Ba<sub>2</sub>NbO<sub>6</sub>Tl (R-3, #148) | HSE06 hybrid DFT | calculated band gap: 3.70 eV
C<sub>10</sub>H<sub>22</sub>MnN<sub>4</sub>O<sub>16</sub>P<sub>4</sub> (P-1, #2), P = 2.5 GPa | rev-vdW-DF2+U | calculated band gap: 3.54 eV
CoNi<sub>2</sub>PdSi<sub>4</sub> (Pm, #6), +1.5% (001) biaxial strain | DFT (PBEsol) | calculated band gap: 0.00 eV
NiPtZn<sub>7</sub> (Fmm2, #42), constrained to the PtZn<sub>7</sub>Ag lattice | DFT (PBEsol) | calculated band gap: 0.00 eV
cubic CdCl<sub>3</sub>Cs (Pm-3m, #221) | HSE06+D3(BJ) | calculated band gap: 3.14 eV; vs lab value: CdCl3Cs (P63/mmc): optical gap = 4.75 eV (optical absorption)
MgPb<sub>3</sub>S<sub>2</sub>Se<sub>2</sub> (R3m, #160) | OFR2 | calculated band gap: 0.47 eV
CsMnO<sub>4</sub>Rb<sub>2</sub> (I-42m, #121) | HSE06 hybrid DFT | calculated band gap: 3.76 eV
HfN<sub>2</sub>O<sub>8</sub>Pb (P-3, #147) | HSE06 hybrid DFT | calculated band gap: 5.46 eV
PSbSr<sub>2</sub>Zn (Cmc2<sub>1</sub>, #36), P = 4 GPa | HSE06 hybrid DFT | calculated band gap: 0.77 eV
zinc-blende CdS (F-43m, #216), uniaxial [110] strain of +2% | DFT (PBEsol) | calculated band gap: 0.95 eV; vs lab value: unstrained CdS (sphalerite, F-43m): band gap = 2.4 eV
I<sub>4</sub>Pb (I-42m, #121) | N12-SX | calculated band gap: 1.23 eV
Ge<sub>4</sub>PdPt<sub>6</sub>Ru (Pm, #6) | HSE06 hybrid DFT | calculated band gap: 0.00 eV
AsAuSn (C2, #5) | HSE03 (remark: doubtful: the gap is so narrow that the bands may be crossed or inverted) | calculated band gap: 0.14 eV
Hf<sub>2</sub>Pd<sub>3</sub>Si<sub>4</sub> (P-3m1, #164), constrained to the Hf<sub>2</sub>Ni<sub>3</sub>Si<sub>4</sub> lattice | N12 | calculated band gap: 0.00 eV
C<sub>10</sub>H<sub>24</sub>P<sub>2</sub>O<sub>4</sub> (C2/m, #12) | rev-vdW-DF2 | calculated band gap: 3.47 eV
Br<sub>3</sub>IMgRb<sub>2</sub> (Immm, #71), P = 4.5 GPa | M05-2X | calculated band gap: 7.42 eV
Cl<sub>6</sub>GaIn (C2, #5) | rev-vdW-DF2 | calculated band gap: 3.32 eV
FePdNi (C2/m) | PBEsol+DMFT | calculated band gap: 0.00 eV
SSc<sub>2</sub>Se<sub>2</sub> (Immm, #71) | r2SCAN0 | calculated band gap: 2.16 eV
CrO<sub>4</sub>Pd (Cmmm, #65), uud state | DFT (PBEsol) | calculated band gap: 0.00 eV
AgInSn (C2/m) | HISS+SOC | calculated band gap: 0.00 eV
W2TiSi2C5 (P3m1) | HSE06 hybrid DFT | calculated band gap: 0.00 eV
Hf<sub>4</sub>Se<sub>5</sub>Te<sub>3</sub> (Pm, #6) | HSE06 hybrid DFT | calculated band gap: 0.66 eV
BaCdO<sub>8</sub>S<sub>2</sub> (R-3, #148) | M06-SX | calculated band gap: 7.14 eV
Ge<sub>2</sub>Ni<sub>4</sub>Si<sub>2</sub>Ti<sub>3</sub> (Immm, #71) | DFT (PBEsol) | calculated band gap: 0.00 eV
CoGeMg (P4/nmm, #129) | PBEsol+DMFT | calculated band gap: 0.00 eV
CaHfO<sub>3</sub> (P6<sub>3</sub>/mmc, #194) | mBJ | calculated band gap: 5.22 eV
CS<sub>2</sub> (Cmce, #64), P = 4 GPa | HISS | calculated band gap: 3.28 eV
HgI (I4/mmm, #139), P = 2 GPa | HSE06+D3 | calculated band gap: 1.85 eV; vs lab value: HgI (I4/mmm): band gap = 2.37 eV (at 300 K, by optical absorption, on a single crystal)
Sn2SeTe (Pmn21) | MGGAC | calculated band gap: 0.80 eV
NbPtS<sub>6</sub>Sn (R3, #146) | HSE06 hybrid DFT | calculated band gap: 0.00 eV
MgTe (P-3m1, #164) | r2SCAN+D3(BJ) | calculated band gap: 2.53 eV; vs lab value: MgTe (zincblende, F-43m): band gap = 3.4 eV (direct, low temperature)